Simulation summary

- Al₃As₂Sb (#119): DFT-PBEsol G_Hill 34.99 GPa, VRH Young's modulus 89.04 GPa, elastic constant C11 119.3 GPa, elastic constant C12 27.83 GPa, elastic constant C13 49.28 GPa
- CuZr (#8): revPBE E_f -0.11 eV/atom
- FeCo3 (Cmmm), +1.5% uniaxial strain along [001]: MACE-MPA-0 (machine-learned potential) volume 11.3 Å^3/atom
- ferric phosphate-II, (001) biaxial strain, ε = -1%: DFT-PBE volume 11.2 Å^3/atom [experiment: unstrained FePO4 (P3121): volume 13.66 Å³/atom (293 K, diffraction)]
- GaAl₂P₂As (#156): DFT-HSE06 calculated minimum direct energy gap 2.522 eV
- InVO₃ (#161), uniaxial strain ε = -3.6% along [0001]: DFT-PBEsol magnetic moment 0.39 μ_B/atom
- Ga₄PAs₂Sb (#38): DFT-PBE volume 24.5 Å^3/atom
- SnHfSiO₆ (#3), under 4.5 GPa pressure: DFT-PBEsol volume 18.7 Å^3/atom
- Hf₃TiCN₃ (#99), (110) biaxial strain, ε = +1%: MACE-MPA-0 (machine-learned potential) E(ε) − E(0) 4.040 meV/atom, mean in-plane stress (negative in compression) 5.548 GPa
- CsRbAg₄I₆ (#38), uniaxial strain ε = +2.4% along [010]: DFT-PBEsol conduction-band effective mass 0.26 m0
- W₂S₃Se (#164), (0001) biaxial strain, ε = +1.2%: GFN1-xTB (tight binding) volume 17.8 Å^3/atom
- KLiTa₂O₆ (#146): DFT-PBE cell length a 5.630 angstrom, c-axis lattice parameter 14.09 angstrom, volumetric mass density 6.492 g cm⁻³, mean nearest-neighbour distance 2.024 angstrom
- Cs2InScBr6 (Fm-3m): DFT-PBEsol volumetric mass density 4.065 g cm⁻³, mean nearest-neighbour distance 2.953 angstrom, cell length a 11.39 angstrom, ⟨dNN⟩ (Sc site, 6-fold coordination) 2.628 angstrom
- HfZr₃SSe₇ (#156): PET-OMat-S+D3(BJ) (machine-learned potential) incompressibility 41 GPa
- TaNbO₅ (#31): PBE0@PBE calculated VBM–CBM gap 4.77 eV
- SnSiC₂ (#186), uniaxial strain ε = -0.5% along [0001]: DFT-PBE average lateral strain 0.070 %